Computed values

Pt3S4Se2 in P-3m1 / rVV10 / volume per atom: 20.1 Å3/atom
ScAuGe in P63mc / LDA / volume per atom: 17.7 Å3/atom; vs observed: volume 18.34 Å³/atom (diffraction)
hexagonal BaBr2 in P-62m / PET-OMAD-S (machine-learned potential) / volume per atom: 32.7 Å3/atom; vs observed: BaBr2 (Pnma): volume 33.90 Å³/atom (diffraction)
CuRh2Se4 in Fd-3m, -1% biaxial strain in the (110) plane / CHGNet 0.3.0 (machine-learned potential) / volume per atom: 20.0 Å3/atom
Al₂BiLaO₆ in No. 164 / MACE-MPA-0 (machine-learned potential) / volume per atom: 13.4 Å3/atom
NaCuO in I4/mmm, -3% biaxial strain in the (100) plane / PBE / volume per atom: 15.1 Å3/atom; vs observed: unstrained NaCuO (I4/mmm): volume 15.27 Å³/atom (diffraction)
ScYN₂ in No. 141 / PBE / volume per atom: 13.2 Å3/atom
LaY2ScO6 in Cm / MACE-MPA-0+D3(BJ) (machine-learned potential) / volume per atom: 13.9 Å3/atom
HgCd₃Se₄ in No. 215 / PBEsol / volume per atom: 28.3 Å3/atom
Ga₃In₂Ti₃ in No. 187 / LDA / volume per atom: 17.0 Å3/atom
GaIn₇Te₄Se₄ in No. 6 / rev-vdW-DF2 / volume per atom: 32.4 Å3/atom
alpha-cristobalite-like carbon dioxide / PBEsol+D3(BJ) / volume per atom: 7.4 Å3/atom; vs observed: CO2 (Pa-3): volume 14.82 Å³/atom (150 K, diffraction)
In4Cl3Br in P4/mmm, at 3 GPa / optB88-vdW / volume per atom: 26.1 Å3/atom
Sb₂FeGaO₆ in No. 146, -1.5% biaxial strain in the (0001) plane / PBE / volume per atom: 13.0 Å3/atom
Ru₅Nb₄Ti in No. 123 / PBEsol / volume per atom: 15.2 Å3/atom
Zn₃S₂Se in No. 156 / MACE-MPA-0 (machine-learned potential) / volume per atom: 21.3 Å3/atom
InLi₃ in No. 225 / SevenNet-0 (machine-learned potential) / volume per atom: 18.4 Å3/atom
Li2InCl5 in I4/m / PBE / volume per atom: 23.2 Å3/atom
NiFe₅ in No. 166, +1.6% biaxial strain in the (11-20) plane / MACE-MPA-0 (machine-learned potential) / volume per atom: 13.6 Å3/atom
half-Heusler MgCuSb in F-43m / PET-MAD-S 1.6 (machine-learned potential) / volume per atom: 19.7 Å3/atom; vs observed: volume 19.55 Å³/atom (diffraction)
GaBP₂ in No. 160, +2% biaxial strain in the (0001) plane / r2SCAN / volume per atom: 16.6 Å3/atom
α-quartz-type aluminium orthophosphate, at 10 GPa / PBEsol / volume per atom: 10.7 Å3/atom; vs observed: AlPO4 (P3121) at ambient pressure: volume 12.89 Å³/atom (diffraction)
Sc₂InN₃ in No. 164 / PET-OMat-S (machine-learned potential) / volume per atom: 12.0 Å3/atom
rutile tin(IV) oxide, -1% biaxial strain in the (001) plane / SevenNet-l3i5 (machine-learned potential) / volume per atom: 12.5 Å3/atom; vs observed: unstrained SnO2 (P42/mnm): volume 11.91 Å³/atom (diffraction)
Ge₅Si₇ in No. 156 / PBE / volume per atom: 21.7 Å3/atom
GaBNSb in No. 31 / MS2 / volume per atom: 14.6 Å3/atom
CsCl-type thallium monoiodide in No. 221 / PET-OMat-S (machine-learned potential) / volume per atom: 39.4 Å3/atom; vs observed: volume 36.99 Å³/atom (diffraction)
anatase TiO2 in I41/amd, -3% biaxial strain in the (110) plane / r²SCAN+rVV10 / volume per atom: 11.1 Å3/atom; vs observed: unstrained TiO2 (I41/amd): volume 12.01 Å³/atom (diffraction)
GaInNSb in No. 156 / PBEsol / volume per atom: 21.4 Å3/atom
BaSrZr2O6 in Pmm2, +0.75% biaxial strain in the (001) plane / r2SCAN / volume per atom: 14.7 Å3/atom
Nb₃TaC₃ in No. 160, +0.5% biaxial strain in the (0001) plane / MACE-MPA-0 (machine-learned potential) / volume per atom: 12.6 Å3/atom
Zr3VN4 in Pm-3m, +1% biaxial strain in the (001) plane / PBE / volume per atom: 11.7 Å3/atom